Computed values

Y3NiIn3Sn2 [P-62m], (10-10) surface, 19.5 Å film by DFT-r2SCAN → workfunction 3.50 eV
A15 Nb₃Si [Pm3̄n], Mo_Si, 1 out of 8 by PET-OMat-S (machine-learned potential) → ΔE_sub 1.25 eV
Au2Cu2Sn [I4mm], Pt substituting for Au (10-fold site), 1 in 10 by DFT-HSE06 (remark: doubtful: it includes the strain energy of another functional's geometry) → ΔE_sub -0.48 eV
SnGeO₄ [C2/m] by SevenNet-0+D3(BJ) (machine-learned potential) → formation energy -1.66 eV/atom
VRu2Zn [Fm-3m] by vdW-DF-cx → N(E) within ~0.2 eV of EF 0.919 states/eV per atom, mean Fermi speed 3.229 10⁵ m/s
In₂PAs [Pmn2₁], (100) face, 6.3 Å thick by r2SCAN+SOC (remark: doubtful: it includes the strain energy of another functional's geometry) → surface energy 0.70 J m⁻²
YTlSSe [P63mc], (11-20) surface, 6.0 Å film by DFT-HSE06 → IP 4.70 eV
BaO₆Cl₂ [Fdd2], N_O (site 2 of 3), 1 out of 24 by r2SCAN+D3(BJ) → total magnetic moment per cell 1 μB, largest atomic spin magnetic moment 0.372 μB
Rh₂TiSi [I4/mmm], Si_Rh⁰, 32-atom supercell, elemental reference states by BEEF-vdW (remark: doubtful: it includes the strain energy of another functional's geometry) → E_f 2.24 eV
ZnRhTi [P3̄m1], (112̄0) face, 8.7 Å thick by DFT-r2SCAN → mean nearest-neighbour distance 2.521 Å, film thickness (nucleus to nucleus) 6.786 Å, minimum interatomic distance 2.381 Å
Ag₇Co₉ [P3m1] by WC (remark: doubtful: it includes the strain energy of another functional's geometry) → formation energy 0.31 eV/atom
GeBi₄Te₇ [P3̄m1], Hg_Bi (site 1 of 2), 1 out of 12 by DFT-HSE06 (remark: doubtful: the k-mesh, or the interpolation on it, may be too coarse) → calculated maximum bandgap in the neighbourhood of the Fermi energy 0.921 eV; vs experiment: undoped GeBi4Te7 (P-3m1): band gap 0.21 eV (powder, temperature dependence of resistivity in the intrinsic region)
Sn3Ge9Si2 [P1], neutral Si vacancy (site 2 of 2), 28-atom cell, from the pure elements by PET-MAD-S 1.6 (machine-learned potential) → E_f 1.80 eV
AlPd₂Nb [P4/mmm], Nb_Pd⁰, supercell of 32 atoms by DFT-HSE06 → N(E) within ~0.4 eV of EF 0.493 states/eV per atom
HgP₂ [P3̄m1], V_Hg⁰, supercell of 27 atoms by HSE06+D3(BJ) → N(E) within ~0.4 eV of EF 0.017 states/eV per atom
AsNF2 [Cmc21] by HSE06+D3 → Hill-averaged shear modulus GH 6.53 GPa, Hill Young's modulus EH 17.16 GPa, Voigt-Reuss-Hill Poisson ratio ν_VRH 0.313
V₅CAs₃ [P6₃/mcm], Mn_V (8-fold site), 1 out of 20 by DFT (LDA) (remark: doubtful: it includes the strain energy of another functional's geometry) → ΔE_sub 1.05 eV
LaGe₂TaO₈ [I4̄], In_Ge (site 1 of 2), 1 out of 4 by DFT-r2SCAN → mean distance between the dopant and its 4 nearest neighbours 2.160 Å, volume change per atom 11.53 %
Li₂O [P4₂/mnm] by DFT-PBEsol → formation energy -1.81 eV/atom; vs experiment: Li2O (fluorite type, Fm-3m): formation enthalpy -142.4 kcal/mol (298 K)
Rh₄Mo [I4/m] by WC → N(E) within ~0.2 eV of EF 1.176 states/eV per atom
Ca2ZnO3 [Cmc21] by DFT-r2SCAN → electron band mass 0.42 mₑ
Co4NiAl5 [P4/mmm] by SevenNet-0 (machine-learned potential) → average volume per atom 11.7 Å3/atom
Mo₃NbS₆Se₂ [Pm], Sb_Se (next to 1 Mo and 2 Nb), 1 out of 4 by mBEEF → N(E) within ~0.4 eV of EF 0.232 states/eV per atom
Hf3S2SeTe3 [P31m], sheet, 3 layers by HSE06+D3(BJ) (remark: doubtful: this k-mesh is coarse for a metal) → EA 4.62 eV
Sr₄OCl₆ [P6₃mc], V_Cl⁰ (4-fold site), supercell of 44 atoms by r2SCAN+D4 → total magnetic moment per cell 1 μB, largest atomic spin magnetic moment 0.025 μB
Sc3SiSe2 [Immm], (010) surface, 10.8 Å film by MS-PBEl → N(E) within ~0.2 eV of EF 0.281 states/eV per atom
AgAu₂Mn [I4̄m2], Pd_Ag, 1 out of 9 by DFT-r2SCAN → ΔE_sub -0.65 eV
Cu₂Ag [I4/mmm], V_Ag⁰, Cu-rich environment, 27 atoms per supercell by DFT-PBEsol → E_f 1.13 eV
Sn₇SiGe₈ [P1], Fᵢ⁰, 32-atom supercell, elemental reference states by AM05 (remark: doubtful: it includes the strain energy of another functional's geometry) → E_f -2.52 eV
Cd₃MgSeTe₃ [Amm2], Br_Se, 1 out of 4 by PET-OMAD-S (machine-learned potential) → ΔE_sub 0.03 eV
MgAs2O6 [P-31m], (11-20) surface, 7.2 Å film by DFT-PBEsol → EA 5.77 eV
Ag4Hg3Sn2Se9 [P1] by DFT (LDA) → calculated energy gap between occupied and unoccupied states 0.000 eV